Formula; Space group; Case; Functional; Result; experiment
Au4In3Sn2Sb; P3m1; -; SevenNet-l3i5 (machine-learned potential); incompressibility 64 GPa; -
Ca6In2O; Fm-3m; -; SevenNet-l3i5 (machine-learned potential); atomic volume 27.4 Å^3/atom; -
CrPt4Ni3; I4/mmm; -; LDA; "local orbital moment on the most magnetic species 0.073 μ_B; Poisson's ratio (Voigt–Reuss–Hill average) 0.314; longitudinal sound velocity v_l (polycrystalline) 5.105 km/s; polycrystalline transverse sound velocity 2.660 km/s; elastic Debye temperature θ_D 380.6 K"; -
IrCu4Ag; P3m1; +2% uniaxial strain along [11-20]; PBEsol; atomic volume 13.0 Å^3/atom; -
Zr6GaP2; P-62m; +1.5% biaxial strain in the (0001) plane; HSE06; atomic volume 19.5 Å^3/atom; -
CoAg2Cu2; I4/mmm; +1% biaxial strain in the (001) plane; HSE06; calculated bandgap energy 0.00 eV; -
Zr5IrIn4; P4/mmm; -; r2SCAN; formation enthalpy -0.53 eV per atom; -
Zr3TiC2Sn2; P3m1; -; optB88-vdW; D(E) averaged from about 0.2 eV below to about 0.2 eV above E_F 0.451 states/eV per atom; -
CuAg3Mo2Te8; F222; +2% biaxial strain in the (010) plane, other dimensions held; r²SCAN+rVV10; "strain-induced change in total energy 4.945 meV per atom; average in-plane stress (tensile positive) 1.276 GPa"; -
Mo7Co6; R-3m; -; MACE-MPA-0 (machine-learned potential); "C44 83.05 GPa; Poisson's ratio (Voigt–Reuss–Hill average) 0.316; longitudinal sound velocity v_l (polycrystalline) 5.936 km/s; polycrystalline transverse sound velocity 3.080 km/s; elastic Debye temperature θ_D 436.0 K"; -
Ta2Si6C7Ge; R3m; -; r2SCAN; formation enthalpy -0.03 eV per atom; -
TiCoPtZn; I-4m2; -; OFR2; "D(E) averaged from about 0.4 eV below to about 0.4 eV above E_F 0.371 states/eV per atom; maximum site-projected spin moment 1.306 μ_B"; -
vanadium disilicide; I4/mmm; on the lattice of VGe2; r2SCAN; incompressibility 89 GPa; unstrained VSi2 (P6222): bulk modulus 167.2 GPa (single crystal, Hill average of measured single-crystal elastic constants)
SrAg2S2; I4_1/amd; -; PBEsol; atomic volume 23.0 Å^3/atom; -
iron distannide; I4/mcm; -; PBEsol; atomic volume 18.1 Å^3/atom; volume 18.97 Å³/atom (diffraction)
Sr2CdZnO2S2; P3m1; -; LDA+U; atomic volume 19.1 Å^3/atom; -
HfZr2Pt4As4; I-42m; -; PET-OMAD-S (machine-learned potential); incompressibility 112 GPa; -
Sr10N4SeS3; P1; -; AM05; orientationally averaged effective hole mass (harmonic average) 2.080 m_0; -
MnPdNi4; F-43m; spins tetrahedral; r2SCAN; calculated bandgap energy 0.00 eV; -
Hf2TiVO8; Immm; -; SevenNet-l3i5 (machine-learned potential); ΔE vs. Imm2 order 5.555 meV per atom; -
B20 PtAl; -; +1.5% uniaxial strain along [110], other dimensions held; MEAM (force field); "strain-induced change in total energy 2.956 meV per atom; axial stress under uniaxial loading (tensile positive) 4.176 GPa"; -
La3Pd2Ge2; Immm; -; HSE03+SOC; D(E) averaged from about 0.2 eV below to about 0.2 eV above E_F 0.677 states/eV per atom; -
Ca2TeF2; P-3m1; -; PBEsol; static dielectric constant 11.4; -
C12H4F4At2O2; P-1; -; r²SCAN+D3(BJ); formation enthalpy -0.40 eV per atom; -
TiNiCuAl; P-3m1; -; r²SCAN+rVV10; calculated bandgap energy 0.00 eV; -
SrCdF4; Cmcm; -; PET-OMat-S (machine-learned potential); lowest optical phonon frequency at Γ (imaginary shown as negative) -86.50 cm-1; -
C36H22Br3N10; P-1; at 0.5 GPa; MS-PBEl; net magnetic moment μ 0.01 Bohr magnetons per atom; -
TaS2H; R3m; -; r²SCAN+D3(BJ); atomic volume 15.0 Å^3/atom; -
SrCuSeF; P4/nmm; -; PBEsol+D3(BJ); electron band mass 0.26 m_0; -
AgHg2InS4; Cm; -; PET-MAD-S 1.6 (machine-learned potential); formation enthalpy -0.39 eV per atom; -
TlNa2AgO2; I4/mmm; -; MACE-MPA-0 (machine-learned potential); lowest optical phonon frequency at Γ (imaginary shown as negative) -53.16 cm-1; -
Y3TaSe7; Cmcm; -; MACE-MPA-0 (machine-learned potential); atomic volume 26.4 Å^3/atom; -